Simulation summary

crystal	symmetry	case	theory	remark	result	experimental value
TiMnRu2	P4/mmm	-	r²SCAN-L	doubtful: it includes the strain energy of another functional's geometry	enthalpy of formation -0.45 eV per atom	-
Pb2TeBrCl	C2/m	-	rSCAN	-	theoretical band-gap energy 2.08 eV	-
ordered RbAgSe0.5Te0.5	P-6m2	-	HSE	-	lowest zone-centre optic mode frequency (negative when imaginary) 36.77 1/cm	-
CdCrSn	P4/nmm	-	PBEsol+SOC	-	D(E) averaged from about 0.4 eV below to about 0.4 eV above EF 0.640 states/eV per atom; maximum spin magnetic moment on a single atom 3.192 μ_B; maximum on-site orbital magnetic moment (absolute value) 0.029 μ_B	-
Zr8Co2CuNi	P422	-	PET-OMat-S (machine-learned potential)	-	lowest zone-centre optic mode frequency (negative when imaginary) 78.73 1/cm	-
Ba2MgCd3Ge4	C222	-1% biaxial strain in the (001) plane	r²SCAN	-	volume 24.6 Å^3/atom	-
Ir2PdCd3	Cmmm	-	SevenNet-0 (machine-learned potential)	-	enthalpy of formation 0.01 eV per atom	-
ordered In0.5Al1.5NSb	Cm	-	r²SCAN	-	lowest zone-centre optic mode frequency (negative when imaginary) 36.23 1/cm	-
ordered Sn0.125Ge0.125Si0.75	P-42m	-	r²SCAN	-	theoretical band-gap energy 0.32 eV	-
ZnInAsSe	R3m	+1% biaxial strain in the (0001) plane, other dimensions held	HSE	-	theoretical band-gap energy 0.93 eV	-
Ru2NiAl3	P-3m1	-	r²SCAN	-	D(E) averaged from about 0.2 eV below to about 0.2 eV above EF 0.218 states/eV per atom	-
Ta3Nb3As3SbP2	C2	-	GGA-PBEsol	-	compression modulus 182 GPa	-
SrCuAsF	P4/nmm	+1.12% shear strain between [100] and [001]	PBEsol+D3(BJ)	-	theoretical band-gap energy 0.00 eV	-
SrBeSbH	P3m1	+3% uniaxial strain along [0001]	LDA	-	ΔE vs. the undeformed cell 3.645 meV per atom; uniaxial stress (tension positive) 2.199 GPa	-
ordered In0.5Ga0.5	Fd-3m	-	PBEsol+SOC	doubtful	mean carrier speed at the Fermi energy 9.458 10⁵ m/s	-
Na2Cu2ZrTe4	C2/m	-	SevenNet-0 (machine-learned potential)	-	enthalpy of formation -0.69 eV per atom	-
LaNi4Si	Cmmm	-	HSE	-	volume 14.1 Å^3/atom	-
CdZn2S3	Cmc21	-	GGA-PBEsol	-	lowest zone-centre optic mode frequency (negative when imaginary) 43.08 1/cm; orientation-averaged phonon thermal conductivity at 300 K 10.91 W m-1 K-1; κl,avg (300 K, no isotope scattering) 11.49 W m-1 K-1	-
ordered Cs0.5Rb0.5CaAs0.5Sb0.5	P4mm	-	r²SCAN+SOC	-	volume 39.3 Å^3/atom	-
LiRhAl2	Fm-3m	-	HSE	-	D(E) averaged from about 0.2 eV below to about 0.2 eV above EF 0.303 states/eV per atom; mean carrier speed at the Fermi energy 10.01 10⁵ m/s	-
Li2LaInTe4	P2/m	-	r²SCAN+D3(BJ)	-	electron band mass 1.16 m₀	-
AlGa2NAs2	Imm2	+2.25% uniaxial strain along [100]	GAM	-	ΔE vs. the undeformed cell 4.054 meV per atom; uniaxial stress (tension positive) 2.980 GPa	-
Co2Fe	C2/c	+1.2% uniaxial strain along [010]	vdW-DF2	-	magnetic moment 1.88 Bohr magnetons per atom	-
LiAg3HfSe4	P-43m	-	GGA-PBEsol	-	theoretical band-gap energy 1.19 eV	-
KLuO2	P63/mmc	-	GGA-PBEsol	-	ΘD (elastic) 386.0 K	-
Na4RaP2	R-3m	-	r²SCAN	without LO-TO splitting	top zone-centre optical mode 242 1/cm	-
antiperovskite Mn3PtN	Pm-3m	-	GGA-PBEsol	not the ground state	lowest zone-centre optic mode frequency (negative when imaginary) 144.9 1/cm	-
Ba2Fe2Rh2SbAs3	C2	-	MACE-MPA-0 (machine-learned potential)	-	lowest zone-centre optic mode frequency (negative when imaginary) 47.64 1/cm	-
CsCl-type MnPd	-	-2.4% biaxial strain in the (001) plane	r²SCAN	not the ground state; without LO-TO splitting	top zone-centre optical mode 210 1/cm	-
Sr2Sb2O2S3	C2/m	-1.2% biaxial strain in the (001) plane	BEEF-vdW	-	theoretical band-gap energy 1.26 eV	unstrained Sr2Sb2O2S3 (P21/c): band gap 2.44 eV (powder, diffuse reflectance)
LuFCl2	C2/c	at 12 GPa	r²SCAN	-	lowest zone-centre optic mode frequency (negative when imaginary) 99.04 1/cm; relative permittivity εr (electronic contribution, averaged over directions) 3.595; static refractive index n(0) averaged over directions 1.896	-
Y3PSe2	C2/m	-	HSE	-	volume 23.3 Å^3/atom	-